First-principles data

formula, symmetry, system, functional, result, experiment
ordered Zr0.5Ti0.5I4, P2, -, PBE+D3(BJ), mean distance from the Zr site to its 6 nearest neighbours 2.864 Å, -
A15 Mo3Si, Pm-3n, -2% biaxial strain in the (110) plane, PBEsol, volume 14.0 Å³ per atom, unstrained Mo3Si (Pm-3n): volume 14.64 Å³/atom (diffraction)
CdSnS2, R3m, uniaxially strained by +1.5% along [1-100], PBE+D3(BJ), "hole mass (harmonic mean over directions) 0.451 m_e; energy relative to the unstrained cell 0.539 meV/atom; uniaxial stress, positive in tension 0.479 GPa", -
CaY6Li, P-6m2, -, PBE, volume 32.3 Å³ per atom, -